According to GGA-PBEsol, a neutral vacancy on the Br sublattice in CaH12O6Br2 (No. 150) (42-atom cell, chemical potentials of the pure elements) has a formation enthalpy of 4.0 eV.
According to PBE+D3(BJ), Ta2PdSe6 (No. 12) has a lattice constant a of 12.29 Å, a b of 3.356 Å, a unit-cell parameter c of 10.34 Å, a mass per unit volume of 8.138 g/cc, a ⟨d_NN⟩ of 2.532 Å and a lattice parameter β (conventional cell) of 115.7 deg. When Ta2PdSe6 (C2/m) is measured, a = 12.418, b = 3.369, c = 10.395 Å (layered monoclinic, single crystal, 100 K, synchrotron single-crystal XRD, on the paper's own axes).
At the revPBE level, a 2D sheet of 2H-tungsten ditelluride (4 ML) shows an average electron effective mass of 0.45 mₑ.
According to LAK, Ta2WMoSe8 (No. 25) (remark: doubtful: the average over energy may be far from the value at the Fermi level itself, and can even change the other way) has a DOS within ~0.4 eV of E_F of 0.427 states/eV per atom.
At the PBE+D3(BJ) level, a neutral Zr-on-Hf antisite in Hf2Zr2SnS10 (P-3m1) (45-atom cell, from the pure elements) shows a formation enthalpy of 0.1 eV.
At the GGA-PBE level, the (001) surface of Co (Fm-3m) (14.1 Å film) shows a net spin moment of 1.7 μB/atom.
According to r²SCAN+D3(BJ), a sheet of SnSSe (Cm) (1 layer) (remark: doubtful) has an average electron effective mass of 0.35 mₑ.
According to GGA-PBEsol, Sn substituting for Al in RuCoAl2 (Fm-3m) (1 in 16) (remark: doubtful) has a DOS within ~0.4 eV of E_F of 0.441 states/eV per atom.